First-principles data

According to r2SCAN+U+rVV10, FeBr2·2H2O (Cm, no. 8) has a crystal density of 3.06 g/cc.

At the PBE0 level, NaPO2F2 (Pnma) shows a net spin moment of 0.00 μB per atom.

At the r2SCAN+rVV10 level, the bismuth antimonide Bi3Sb (R3m, no. 160) shows a volume of 34.3 Å³/atom.

At the r2SCAN, contact part level, Fe2SiO6 (P312, no. 149) (element: Fe) shows a Bhf at Fe (Fermi contact term) of 27.7 T.

At the PBE level, AlSnO2N (Cc) shows an enthalpy of formation of -1.47 eV/atom.

According to HSE06, the cesium thallium tantalum telluride CsTl2TaTe4 (I-42m, no. 121) has a calculated Eg of 2.37 eV.

At the r2SCAN+rVV10 level, CdSi4P4Cl2 (P-3m1, no. 164) shows a crystal density of 2.94 g/cc, a decomposition energy (negative if stable) of 24 meV per atom and an E_coh per atom of 3.89 eV/atom.

Experiment gives In0.5Ga0.5As (alloy, F-43m) a band gap of 0.72 eV (polycrystal, 300 K, direct, n = 5e16 to 2.5e18 cm-3, photoconductivity). At the HSE06 level, CuAu-I ordered In0.5Ga0.5As shows a calculated Eg of 0.63 eV.

As measured, Cu2SnS3 (cubic, F-43m) has a density of 4.69 g/cm³ (X-ray density). At the r2SCAN+rVV10 level, the copper tin sulfide Cu2SnS3 (Imm2, no. 44) shows a crystal density of 4.80 g/cc, a decomposition energy (negative if stable) of 21 meV per atom and an E_coh per atom of 3.92 eV/atom.

According to r2SCAN+D4, S7O (P2_1, no. 4) has a net spin moment of 0.00 μB per atom.

According to r2SCAN+U, the iron chromium chloride FeCr2Cl6 (Pnnm, no. 58) has a volume of 22.5 Å³/atom.

According to r2SCAN+rVV10, TiV2O7 (P21/m) has a crystal density of 3.12 g/cc, a decomposition energy (negative if stable) of 70 meV per atom and an E_coh per atom of 6.17 eV/atom.

Measurements on Cu2WS4 (I-42m) find an optical gap of 2.1 eV (roughly, at an unstated temperature, by diffuse reflectance, on a powder). According to HSE06, I-Cu2WS4 (I-42m, no. 121) has a calculated Eg of 2.34 eV.

According to r2SCAN, thortveitite (Sc2Si2O7) (C2/m, no. 12) has an enthalpy of formation of -3.44 eV/atom.

According to r2SCAN, intermetallic LaFe4Co8 (I4/mmm, no. 139) has a net spin moment of 1.90 μB per atom.

In experiments on V2O5 (Pmmn), the volume is 12.91 Å³/atom (diffraction). At the r2SCAN level, B-V2O5 shows a volume of 10.2 Å³/atom.

According to PBE, intermetallic Sc2TiPt5 (I4/mmm, no. 139) has a largest atom-resolved magnetic moment of 0.87 μ_B, a μ_0M_s of 0.14 T, an absolute DOS spin polarization at EF of 44 % and a lowest energy among non-FM spin configurations, referenced to FM of 24 meV per magnetic atom.

At the r2SCAN level, CsBeAsO4 (F-43m, no. 216) shows an enthalpy of formation of -2.03 eV/atom.

At the HSE06 level, the rubidium copper gold bromide Rb2CuAuBr6 (C2/m, no. 12) shows a net spin moment of 0.00 μB per atom.

According to r2SCAN+U, SrCoGe2O6 (R3) (remark: the magnetic order is undecided) has a net spin moment of 0.30 μB per atom.

At the r2SCAN level, YTaN2 (P63/mmc) shows an enthalpy of formation of -1.64 eV/atom.

At the r2SCAN level, the calcium titanium oxide CaTi2O5 (C2/m, no. 12) shows a crystal density of 3.95 g/cc, a decomposition energy (negative if stable) of 33 meV per atom and an E_coh per atom of 6.58 eV/atom.

According to HSE06+D3, SnP2SeS5 (P1) has a volume of 22.0 Å³/atom.

According to r2SCAN, Y2Au4ZnIn (R-3m) has an enthalpy of formation of -0.71 eV/atom.

When TiP2O7 (cubic, Pa-3) is measured, the density is 3.106 g/cm³ (x-ray data). According to r2SCAN, TiP2O7 (Pa-3, no. 205) has a crystal density of 2.73 g/cc, a decomposition energy (negative if stable) of 26 meV per atom and an E_coh per atom of 5.80 eV/atom.

At the the RPA on the volume (on PBEsol's orbitals) level, Ba2BiI (R-3m) shows a V0 (RPA) of 45.72 Å³/atom.

At the r2SCAN level, Na2RhP (P4/nmm) shows a crystal density of 3.20 g/cc, a decomposition energy (negative if stable) of 41 meV per atom, an E_coh per atom of 3.26 eV/atom and a density of states at the Fermi level of 0.37 per eV per atom.

According to r2SCAN+U, SrLaFeSnO6 (Pc, no. 7) has a largest atom-resolved magnetic moment of 4.01 μ_B, a μ_0M_s of 0.00 T and a lowest energy among non-FM spin configurations, referenced to FM of -25 meV per magnetic atom.

When CsK2Ho(PO4)2 (P-3m1) is measured, the volume is 16.04 Å³/atom (293 K, diffraction). According to r2SCAN, CsK2Ho(PO4)2 (P-3m1, no. 164) has a volume of 15.7 Å³/atom.

According to an optimally tuned hybrid (PBE-based, with a spin-orbit correction), BaCS3 (Pnma, no. 62) has a min. direct gap minus Eg (optimally tuned hybrid DFT) of 0.03 eV.

According to r2SCAN, A-site-ordered perovskite SrCu3Fe4O12 has a volume of 9.7 Å³/atom.

At the r2SCAN level, the gadolinium bismuth scandium oxide GdBiSc2O6 (P2_1/m, no. 11) (remark: the magnetic order is undecided) shows a largest atom-resolved magnetic moment of 6.84 μ_B, a μ_0M_s of 0.00 T and a lowest energy among non-FM spin configurations, referenced to FM of 0.0 meV per magnetic atom.